Simulation summary

scalar-relativistic ωB97M-V gives the He + Ba system (two neutral atoms in free space) (lowest-lying state found, central collision (b = 0), energy in the centre-of-mass frame) (remark: not checked against measurements) a distance of closest approach (at 1 eV) of 2.084 Å, a distance of closest approach (at 3 eV) of 1.726 Å, a distance of closest approach (at 10 eV) of 1.360 Å, a distance of closest approach (at 30 eV) of 1.024 Å, a distance of closest approach (at 100 eV) of 0.718 Å and a distance of closest approach (at 300 eV) of 0.488 Å.

RPBE//rev-vdW-DF2 gives the surface reaction Mo(C₂H₄)Cl₄_ads → MoCl₄_ads + C₂H₄_ads over Mo(110) (remark: this method puts whole depositions too far uphill) a reaction energy (each species adsorbed separately) of -0.90 eV.

rev-vdW-DF2 gives an ordered monolayer of the phosphonic acid C8H19O3P (R-PO(OH)2 → RPO3H* + ½ H2, R = octyl) on bare (100)-oriented copper surface (grafting density 5.26 molecules/nm², 2 per simulation cell) (remark: a proton has passed between the heads, so the equation gives their average form) a number of gauche bonds in the tails of 0 per cell, a mean number of bonds to the surface of 2.5 per molecule and a mean bond length from the molecule's O to the surface's Cu of 2.03 Å.

B2GP-PLYP-D3(BJ)//ωB97X-D3(BJ) predicts that the gas-phase ion-pair dissociation e⁻ + CFCl₂Br → CFCl₂⁺ + Br⁻ + e⁻ (remark: not checked against measurements) has a thermochemical threshold energy at 0 K of 7.38 eV.

DFT (PBEsol) predicts that the band of the O-H stretch of OH bonded to two Al (the higher in wavenumber of 2 such; 3 modes per cell) at the reacting site after the step O-H* + O-HfCl3* → (O)2HfCl2* + HCl (earlier: HfCl4 binds at O-H and loses Cl as HCl) on OH-terminated α-Al₂O₃(0001) with 15.3 bridging OH nm⁻² (1.4 nm² surface cell) (remark: such values missed their lab check in r2SCAN+rVV10; the product may have lower forms) has a harmonic wavenumber (intensity-weighted mean) of 3738 cm-1.

transition-state theory on rev-vdW-DF2 predicts that a single Zn adatom on bare Ti-terminated TiN(111) (remark: the same calculation in r2SCAN+rVV10 missed its lab check on barriers; the program warned about an electronic state; only a scale, as the barrier is under 3 kT) has a rate per path of hopping in the easiest direction (250 °C) of 1.3e+11 s⁻¹ and a rate per path of hopping in the easiest direction (400 °C) of 2.4e+11 s⁻¹.

hybrid DFT (HSE06) gives an interstitial Cu atom in baddeleyite-type hafnia (most stable configuration of each charge state) (remark: not checked against measurements) a lowest principal value of the elastic dipole (positive if it expands the crystal) (charge -1, Fermi level at the valence band top) of 6.3 eV, a middle principal value of the elastic dipole (positive if it expands the crystal) (charge -1, Fermi level at the valence band top) of 12.6 eV and a highest principal value of the elastic dipole (positive if it expands the crystal) (charge -1, Fermi level at the valence band top) of 19.7 eV.

RPBE//rev-vdW-DF2 predicts that the reaction Al(EtCp)* → Al* + (EtCp)* on Al/Ir-terminated IrAl(110) (remark: this method puts whole depositions too far uphill) has a reaction energy (each species adsorbed separately) of 1.16 eV.

r2SCAN-D4//ωB97X-D3(BJ) gives gaseous ZrCpBr (name: bromo(cyclopentadienyl)zirconium) (remark: the singlet is spin-contaminated, so the true gap is probably about twice this) an electronic energy of the singlet relative to the triplet of 0.15 eV.

r2SCAN on r2SCAN+rVV10 geometries predicts that a surface Si atom (bonded to 3 O, and to Cl of the adsorbate; 1.5 Å below the adsorbate-free surface's top heavy atom) beside reacted HfCl4 (split into Cl3Hf (on O) and Cl (on Si)) on dried non-crystalline SiO₂ with strained, surface-exposed Si and free OH at an areal density of 1.4 nm⁻² (θ = 0.69 nm⁻²) (remark: one small patch, and a learned potential made the glass; the surface is metastable, as it has a lower form; other products may be lower) has a Bader charge of Si (ground state) of 3.17 e and a Bader charge of Si (with the core hole, counting its charge) of 3.25 e.

r2SCAN+rVV10 predicts that the reaction [C4H7O]* + Hf(MeCp)2Me(OMe) → Me* + [C4H7O]Hf(MeCp)2(OMe)* (Hf(MeCp)2Me(OMe) = methoxo(methyl)bis(methylcyclopentadienyl)hafnium) at a full inhibitor layer of butanal (bound by butanal → C4H7O* + ½ H2; 4.0 per nm²), less one molecule per cell, on W (110), bare (surface cell area 1.48 nm²) (remark: not checked against measurements) has a reaction energy (from the separated reactants to the adsorbed products) of -1.13 eV.

RPBE on r2SCAN+rVV10 geometries predicts that an isolated W atom on suspended single-layer h-BN with a V_B defect whose 3 nearest-neighbour atoms are replaced by O (remark: not checked against measurements; the top is a crossing of two electronic states; a trap on the path costs more to leave; assumes that the spin changes freely) has a barrier to pass through the sheet from where it lands of 2.17 eV.

r2SCAN + Boltzmann transport with a constant mean free path predicts that L12 Ga₃Sc (Pm-3m) (DFT-r2SCAN optimised crystal structure) (remark: this method missed its lab check) has an ordinary weak-field Hall coefficient at 295 K (negative if electron-like) of -1.69 ×10⁻¹⁰ m³/C.

DFT (r2SCAN) gives Pt2Al (Pmma) (axes b < c < a) a lattice constant a of 16.366 Å, a lattice constant b of 3.925 Å and a lattice constant c of 5.463 Å. As measured, it has a = 16.297, b = 3.921, c = 5.439 Å (on the paper's own axes).

rev-vdW-DF2 gives substitutional Pt on the N site (Pt_N) in freestanding monolayer h-BN (remark: the conduction band edge is a weakly bound state; such values missed their lab check) a transition level below conduction band (+1/0) of 3.04 eV and a transition level below conduction band (0/-1) of 0.34 eV.

RPBE ΔSCF on r2SCAN+rVV10 geometries predicts that a surface Pt atom (bonded to 9 Pt, and to Hf of the adsorbate; level with the adsorbate-free surface's top heavy atom; one of 3 alike) beside the adsorbed product of the step HfCl4 → HfCl3* + Cl* on bare (111)-oriented platinum surface (θ = 0.94 nm⁻²) (remark: its lab check passed, but had no case like this; the program warned about the relaxation's electronic state; the product may have lower forms) has a core-level Pt 4f7/2 binding energy (from the Fermi level, calibrated to one measured line) of 71.02 eV and a core-level Pt 4f7/2 binding-energy shift (relative to the substrate's own line) of -0.04 eV.

HSE06 on r2SCAN+rVV10 geometries predicts that polar o-HfO₂ with 3.12% of the cations replaced by Sr and 1.56% of the O sites left vacant as compensation (on a (001) polar-phase template at +3% epitaxial strain, in its own energetically favored orientation, one Hf₃₁SrO₆₃ quasirandom configuration) (remark: not checked against measurements) has an energy relative to the polar Pca21 film of -22.8 meV per formula unit.

PBEsol + transition-state theory with r2SCAN vibrations predicts that CuAl2 (I4/mcm) (0.2 at.% excess Cu) (remark: the same calculation in r2SCAN missed its lab check on diffusion in compounds; a lower path may exist) has a Arrhenius activation energy at 300 °C of the net-transport (not tracer) diffusivity of whole formula units (in the basal plane) of 1.98 eV, a log10 of the net-transport (not tracer) diffusivity of whole formula units in cm²/s at 100 °C (in the basal plane) of -27.7, a log10 of the net-transport (not tracer) diffusivity of whole formula units in cm²/s at 300 °C (in the basal plane) of -18.5 and a log10 of the net-transport (not tracer) diffusivity of whole formula units in cm²/s at 400 °C (in the basal plane) of -15.9.

RPBE gives Cl at the coincidence-site interface joining Mo(001) to TiN(001) (areal solute density 1/0.79 nm⁻², commensurate 8:9 surface cells, θ = 45°, ε(TiN) = -0.7%, -0.7%) (remark: the same calculation in r2SCAN missed its lab check; an idealized interface, with no sites tried inside the TiN) a Rice-Wang change in the work of separation per solute atom (negative if embrittling) (solute on the TiN fracture surface) of -2.73 eV.

DFT (r2SCAN) predicts that an In atom (neighbours O at 2.11, 2.15, 2.17, 2.22, 2.27 and 2.29 Å; nearest metal In at 3.06 Å) in InGaZnO₄ with an amorphous structure (defect-free quenched configuration #8) (remark: not checked against measurements; a learned potential made the glass) has an initial-state In 1s binding-energy shift (relative to its element's mean in the defect-free film) of -0.12 eV.

PBE0-D4//rev-vdW-DF2 gives solid Yb(C5H5)3 (molecular crystal, space group P212121, 4 formula units per primitive cell) (remark: the same calculation in rev-vdW-DF2 missed its lab check on differences between like compounds) a static sublimation energy (no vibrations) of 104.6 kJ/mol, a sublimation enthalpy at 298 K of 98.9 kJ/mol and a D4 dispersion part of the static sublimation energy of 105.8 kJ/mol.

hybrid DFT (HSE06) predicts that monoclinic (P21/c) HfO2 with Gd on 6.25% of the cation sites, Sc on 6.25% of the cation sites and compensating vacancies on 3.12% of the O sites (stress-free, one quasi-random Hf28Gd2Sc2O62 cell) has a mean static permittivity (at fixed strain) of 16.8, a lowest principal static permittivity (at fixed strain) of 14.6, a middle principal static permittivity (at fixed strain) of 17.3 and a highest principal static permittivity (at fixed strain) of 18.5.

ωB97M-V//ωB97X-D3(BJ) gives the gas-phase dissociation SiCl(OMe)2⁺ → Si(OMe)2 + Cl⁺ (remark: not checked against measurements) a dissociation energy at 0 K of 9.03 eV.

r2SCAN ΔSCF on HSE06+D3(BJ) geometries gives an O atom (bonded to 4 Hf at 2.09 to 2.71 Å; 2.7 Å from the defect's centre; 3.4 Å into the amorphous HfO2 from the interface) at an O dangling bond (backed by one Hf) (charge -1; 2.0 Å into the amorphous HfO2 from the interface) in a stack of single-layer MoS₂ with an amorphous HfO₂ overlayer (remark: atoms' shifts narrowly missed their lab check; one small model of the interface) a core-level O 1s binding-energy shift (relative to the mean line inside the amorphous HfO2 without the defect) of -0.57 eV.

hybrid DFT (HSE06) gives polar orthorhombic (Pca21) ZrO2 with Al on 3.12% of the cation sites, Gd on 3.12% of the cation sites and compensating vacancies on 1.56% of the O sites (stress-free, one quasi-random Zr30AlGdO63 cell) (remark: not checked against measurements) a Hill bulk modulus of 192 GPa and a Hill shear modulus of 94 GPa.

r2SCAN-D4//ωB97X-D3(BJ) predicts that the gas-phase dissociative ionization e⁻ + NH2Br → NH2⁺ + Br + 2 e⁻ (remark: not checked against measurements) has a thermochemical threshold energy at 0 K of 13.14 eV.

r2SCAN with semicore states predicts that an O atom (bonded to 2 In, 1 Ga and 1 Zn at 1.89 to 2.43 Å) in amorphous multicomponent oxide with In, Ga and Zn cations in a mole ratio of 2:1:1 (defect-free quenched configuration #2) (remark: such values missed their lab check; a learned potential made the glass) has a quadrupole coupling C_Q of ¹⁷O of -1.95 MHz.

transition-state theory on optB88-vdW//r2SCAN+rVV10 predicts that the reaction C4H10O3P* + H2 → BuPO3H2 + H* at a full inhibitor layer of butylphosphonic acid (bound by BuPO3H2 → PC4H10O3* + ½ H2; 5.7 per nm²) on bare Ru(0001) (1.57 nm² cell, gas at 10 Pa) (remark: r2SCAN+rVV10 missed its lab check on layers' densities and losses; includes a rearrangement of the surface; other bonds change too) has a log10 of the net rate per site in s⁻¹, ignoring competing reactions (150 °C) of -7.7, a log10 of the net rate per site in s⁻¹, ignoring competing reactions (250 °C) of -5.8, a log10 of the net rate per site in s⁻¹, ignoring competing reactions (350 °C) of -4.6 and a log10 of the net rate per site in s⁻¹, ignoring competing reactions (450 °C) of -3.7.

r2SCAN (VASP) gives Ga-site Al at the (111) ISF in gallium arsenide (F-43m) (charge state 0, relative to its bulk site) (remark: not checked against measurements) a site energy (0.4 Å from the fault's middle towards the cation face, in hexagonal stacking) of -0.011 eV, a site energy (2.9 Å from the fault's middle towards the anion face, in hexagonal stacking) of -0.005 eV, a site energy (3.7 Å from the fault's middle towards the cation face, in cubic stacking) of -0.008 eV and a site energy (10.2 Å from the fault's middle towards the cation face, in cubic stacking) of 0.000 eV.

ωB97M(2)//PBE0-D3(BJ) predicts that the gas-phase reaction GeCl3(OMe) → GeHCl3 + HCHO (remark: not checked against measurements) has a reaction enthalpy at 298 K of 123.5 kJ/mol.

ωB97X-D3(BJ) predicts that gaseous HfCl4(C2H4) (name: tetrachloro(ethylene)hafnium) has a Hirshfeld charge on the Hf atom of 0.61 e, a Hirshfeld charge on each Cl atom of -0.18 e and a Hirshfeld charge on the ethylene ligand of 0.10 e.

harmonic transition-state theory on rev-vdW-DF2 gives the reaction SiCl* + H* → HCl* + Si* on Si-terminated tetragonal MoSi2(112) (remark: this method missed its lab check on barriers; the surface itself rearranges) a log10 of the forward rate constant in s⁻¹ (200 °C, per site at unit coverages) of -1.8, a log10 of the forward rate constant in s⁻¹ (300 °C, per site at unit coverages) of 0.8, a log10 of the forward rate constant in s⁻¹ (400 °C, per site at unit coverages) of 2.7 and a log10 of the backward rate constant in s⁻¹ (300 °C, per site at unit coverages) of 9.5.